crystal	space group	system	theory	remark	result	lab value
Mn₂Pt₃In₂	Cmm2, no. 35	-	r2SCAN	-	ρ 12.20 g/cc; decomposition energy (negative if stable) 168 meV atom⁻¹; cohesive energy 4.57 eV atom⁻¹; DOS at the Fermi level 0.39 per eV per atom	-
UHf₄N₅	I4/m, no. 87	-	r2SCAN	-	largest local moment 1.03 μ_B; spontaneous magnetization 0.00 T; modulus of the electron spin polarization P(E_F) 0.0 %; min(E_non-FM) − E_FM -13 meV per magnetic atom	-
β-NaFeO2-type lithium gallium sulfide	-	gap: G0W0, wavelength: 589, thickness: 500	r²SCAN+rVV10 with independent particles and G0W0's gap, where absorption reaches 1 per μm	-	absorption onset (α = 1 μm⁻¹) 5.00 eV	-
ErS₂	P2₁/c, no. 14	-	HSE06	4f levels left out	calculated minimum vertical gap between the valence and conduction bands 1.93 eV	-
Sr2ZnZrO5	Ima2	-	HSE06	-	calculated minimum vertical gap between the valence and conduction bands 4.53 eV	-
hollandite KRu₄O₈	-	-	r2SCAN	-	net magnetic moment μ 0.00 μB per atom	-
Li₁₁Sb₂N₇	P1, no. 1	-	the learned potential PET-MAD, at its own relaxed structure and not DFT's	-	MLIP-relaxed volume 10.51 Å3/atom; E_f (MLIP energies, MLIP-relaxed geometries) -0.424 eV atom⁻¹; MLIP energy above competing phases (MLIP-relaxed structures) 81 meV atom⁻¹	-
Mn₂MoCl₇	P1, no. 1	-	r²SCAN+rVV10	-	ρ 3.26 g/cc; decomposition energy (negative if stable) 20 meV atom⁻¹; cohesive energy 3.70 eV atom⁻¹	-
As	C2/m	-	r2SCAN	-	net magnetic moment μ 0.00 μB per atom	-
Y₆CoI₁₁	P1̄, no. 2	-	r²SCAN+U+rVV10	-	calculated E_gap 0.37 eV	-
Cd₂SnSe₄	P222₁, no. 17	-	r²SCAN+rVV10	-	V/N 29.2 Å3/atom	-
RaAl₂Se₄	I422, no. 97	-	the Bethe-Salpeter equation (on r²SCAN's bands)	-	lowest singlet exciton binding energy from the Bethe–Salpeter equation 0.256 eV	-
HfTaVO₆	P312, no. 149	-	PBE	-	largest local moment 1.40 μ_B; spontaneous magnetization 0.00 T; min(E_non-FM) − E_FM -5 meV per magnetic atom	-
NaFe₅O₈	R3̄m, no. 166	-	r²SCAN+U	-	ρ 4.74 g/cc; decomposition energy (negative if stable) 34 meV atom⁻¹	-
Rb2PaTaSe6	P-6m2	-	r2SCAN	-	V/N 31.5 Å3/atom	-
NaPdIn	Cmcm, no. 63	-	r2SCAN	-	net magnetic moment μ 0.00 μB per atom	-
K₂MgGeS₄	I4̄, no. 82	-	HSE06	-	calculated minimum vertical gap between the valence and conduction bands 4.15 eV	-
Ba₂Ag₅BiTe₆	C2/m, no. 12	-	r²SCAN+rVV10	-	calculated E_gap 0.85 eV	-
Mn₂NH	P4/mmm, no. 123	-	r2SCAN	-	V/N 8.6 Å3/atom	-
KAs₂BrCl₆	Ima2, no. 46	-	r²SCAN+rVV10	-	V/N 30.1 Å3/atom	-
Li3Te	Fm-3m	-	PBE	-	ρ 3.08 g/cc; decomposition energy (negative if stable) 244 meV atom⁻¹; cohesive energy 2.35 eV atom⁻¹; DOS at the Fermi level 0.71 per eV per atom	-
Ca₂CrVO₆	Ima2, no. 46	element: Cr	PBEsol+U+V	-	mean linear-response U 6.59 eV; mean extended Hubbard parameter V for metal–ligand pairs (linear response) 1.42 eV; d-orbital contribution to the valence band maximum from PBEsol+U+V 21 %	-
NiMnO2F2	Cmmm	-	r²SCAN+rVV10	-	largest local moment 2.37 μ_B; spontaneous magnetization 0.00 T; min(E_non-FM) − E_FM -16 meV per magnetic atom	-
caesium tetrachlorogallate	I4̄2m, no. 121	-	PBE	-	V/N 40.7 Å3/atom	CsGaCl4 (Pnma): volume 32.73 Å³/atom (diffraction)